{"formula": "HgZn2Te3", "sg": "Cc", "case": "(010) surface, 13.2 Å film", "xc": "PBEsol+D3(BJ)", "remark": "doubtful: it includes the strain energy of another functional's geometry", "γ_surf [J/m^2]": 0.52}
{"formula": "RhNiCu2Al4", "sg": "C2", "xc": "PBEsol", "electronic density of states near the Fermi level (within about 0.4 eV) [states/eV per atom]": 0.317}
{"formula": "MgGa2GeN4(100)", "sg": "I-42m", "case": "6.9 Å slab", "xc": "r2SCAN", "electron affinity [eV]": 5.84}
{"formula": "SrSc4Zn5", "sg": "P4/mmm", "xc": "PBEsol", "volume [Å^3/atom]": 19.5}
{"formula": "Bi3Se3O", "sg": "P63/m", "case": "neutral vacancy on the bismuth sublattice (V_Bi), relative to the pure elements, supercell of 28 atoms", "xc": "vdW-DF3-opt2", "remark": "doubtful: it includes the strain energy of another functional's geometry", "E_form [eV]": 0.32}
{"formula": "Sc2TiZn6(10-10)", "sg": "P6/mmm", "case": "19.2 Å slab", "xc": "r2SCAN", "workfunction [eV]": 4.28}
{"formula": "SbGaTe3", "sg": "P21/m", "case": "two-dimensional crystal, layer count 2", "xc": "rVV10", "electron affinity [eV]": 4.83}
{"formula": "VMo4(0001)", "sg": "R-3m", "case": "17.9 Å slab", "xc": "HSE06", "remark": "doubtful: it includes the strain energy of another functional's geometry", "γ_surf [J/m^2]": 3.49}
{"formula": "TaNbN2", "sg": "P3m1", "case": "O substituting for N (site 3 of 8), 12.5% O", "xc": "r2SCAN+SOC", "electronic density of states near the Fermi level (within about 0.4 eV) [states/eV per atom]": 0.252}
{"formula": "Ir2InO6", "sg": "P-31m", "xc": "SevenNet-l3i5 (machine-learned potential)", "volume [Å^3/atom]": 12.1}
{"formula": "Ti2NbSb", "case": "(110) film, about 10 Å thick (on the ordered crystal's own axes)", "xc": "HSE06", "workfunction [eV]": 4.29}
{"formula": "Ni2Pt2AlSi7", "sg": "Fmm2", "xc": "r2SCAN", "remark": "doubtful", "ΔE_mix vs. P4/mmm NiPtAl4 and P4/mmm NiPtSi4 [meV/atom]": -61.75}
{"formula": "Ta8Pd(100)", "sg": "I4/mmm", "case": "4.8 Å slab", "xc": "LDA", "remark": "doubtful", "electronic density of states near the Fermi level (within about 0.2 eV) [states/eV per atom]": 1.017}
{"formula": "Ca3Y3AsP2S3", "sg": "Cm", "xc": "PET-MAD-S 1.6 (machine-learned potential)", "compression modulus [GPa]": 62}
{"formula": "NbCo(001)", "sg": "Pnma", "case": "10.0 Å slab", "xc": "HISS", "electronic density of states near the Fermi level (within about 0.2 eV) [states/eV per atom]": 0.497}
{"formula": "FeCo2Pt", "sg": "I-4m2", "case": "(100) surface, 7.2 Å film", "xc": "PBEsol", "workfunction [eV]": 4.85}
{"formula": "Zn2OS(110)", "sg": "I-42d", "case": "7.0 Å slab", "xc": "WC", "ionization energy [eV]": 5.91}
{"formula": "SrPd2Ga", "sg": "C2/m", "case": "substitutional lithium on the gallium site (Li_Ga) (site 2 of 2), 1/9 substitution", "xc": "HSE06", "electronic density of states near the Fermi level (within about 0.4 eV) [states/eV per atom]": 0.329}
{"formula": "ZrIrSn", "sg": "P-62c", "xc": "r2SCAN-L", "electronic density of states near the Fermi level (within about 0.4 eV) [states/eV per atom]": 0.363}
{"formula": "Cs2LiCrI6", "sg": "P-3m1", "case": "substitutional selenium on the iodine site (Se_I), 1/18 substitution", "xc": "PBEsol", "calculated HOMO-LUMO gap [eV]": 0.131}
{"formula": "Mg3Cd2Zn3O8", "sg": "Pm", "xc": "r2SCAN", "calculated widest band gap in the vicinity of the Fermi level [eV]": 1.223, "calculated HOMO-LUMO gap [eV]": 1.223}
{"formula": "IrNi3", "sg": "P4/mmm", "xc": "HSE06", "calculated VBM–CBM gap [eV]": 0.00}
{"formula": "AlB2-type TaB2", "sg": "P6/mmm", "case": "Se substituting for B, 1 in 16", "xc": "MS2", "electronic density of states near the Fermi level (within about 0.4 eV) [states/eV per atom]": 0.357}
{"formula": "Al8P3As2Sb3", "sg": "Cm", "xc": "r2SCAN", "a-axis lattice constant [Å]": 26.86, "unit-cell edge length b [Å]": 4.090, "unit-cell parameter c [Å]": 7.090}
{"formula": "tin monoselenide (SnSe)", "sg": "I4/mmm", "xc": "PBEsol", "electronic density of states near the Fermi level (within about 0.2 eV) [states/eV per atom]": 0.132}
{"formula": "Sn5Se6", "sg": "C2/m", "case": "substitutional indium on the tin site (In_Sn) (site 3 of 3), x_In = 5%", "xc": "PBEsol", "electronic density of states near the Fermi level (within about 0.4 eV) [states/eV per atom]": 0.397}
{"formula": "CsPS3", "sg": "Immm", "case": "neutral vacancy on the sulfur sublattice (V_S) (4-fold site), relative to the pure elements, supercell of 40 atoms", "xc": "LDA", "remark": "doubtful: it includes the strain energy of another functional's geometry", "E_form [eV]": 1.13}
{"formula": "pyrite-type lead(IV) oxide(001)", "sg": "Pa-3", "case": "8.1 Å slab", "xc": "r2SCAN", "γ_surf [J/m^2]": 1.14}
{"formula": "Ag2ZnSiTe4", "sg": "I-4", "case": "substitutional iodine on the tellurium site (I_Te), 1/20 substitution", "xc": "AM05", "remark": "doubtful: the moment doesn't fit the electron count, so bands are partly filled on this k-mesh", "M_tot per cell [μ_B]": 0.750, "maximum spin magnetic moment on a single atom [μ_B]": 0.145}
{"formula": "orthorhombic copper germanate", "lab value": "optical gap = 3.5 eV (roughly, at an unstated temperature, from the absorption edge)", "xc": "r2SCAN0", "remark": "not the ground state", "calculated widest band gap in the vicinity of the Fermi level [eV]": 4.534, "calculated HOMO-LUMO gap [eV]": 4.534, "maximum spin magnetic moment on a single atom [μ_B]": 0.808}
{"formula": "ScIn2S4", "sg": "Imma", "case": "neutral vacancy on the sulfur sublattice (V_S) (next to 2 In and 2 Sc), periodic cell with 28 atoms", "xc": "r2SCAN+SOC", "electronic density of states near the Fermi level (within about 0.4 eV) [states/eV per atom]": 0.307}
{"formula": "VW3(110)", "sg": "Fm-3m", "case": "6.6 Å slab", "xc": "LDA", "calculated VBM–CBM gap [eV]": 0.00}